Ga5P2As2Sb in Imm2 by r2SCAN => ρ 4.964 g/cm3, nearest-neighbor distance averaged over all atoms 2.439 angstrom, lattice constant a 4.014 angstrom, b lattice parameter 4.014 angstrom, average distance from the Ga site to its 4 nearest neighbors 2.458 angstrom
PtRhCuAl3 intermetallic in I4/mmm by HSE06 => average volume per atom 13.6 Å3/atom
TiAg2 intermetallic in Cmmm by PBEsol => lowest optical phonon frequency at Γ (imaginary shown as negative) 94.74 cm-1
LiIO3 in P63, +0.8% biaxial strain in the (0001) plane by r2SCAN+SOC => calculated minimum direct band gap 4.308 eV
calcium aluminum selenide Ca2Al2Se5 in P-3m1, (0001) in-plane biaxial strain of +1.5%, no out-of-plane cell relaxation by rVV10 (remark: without LO-TO splitting) => highest phonon wavenumber at q = 0 (without LO–TO splitting) 436 cm-1
Hg7PbSSe7 in P3m1 by r2SCAN => formation energy from the elements -0.26 eV per atom
chalcostibite copper antimony disulfide, biaxial ε∥ = -1.6%, (001) plane by r2SCAN+D3(BJ)-ATM => average volume per atom 20.2 Å3/atom; vs experimental value: unstrained CuSbS2 (Pnma): volume = 20.69 Å³/atom (diffraction)
hafnium tantalum niobium carbide Hf2TaNbC4 in Pmm2 by PBEsol (remark: without LO-TO splitting) => highest phonon wavenumber at q = 0 (without LO–TO splitting) 661 cm-1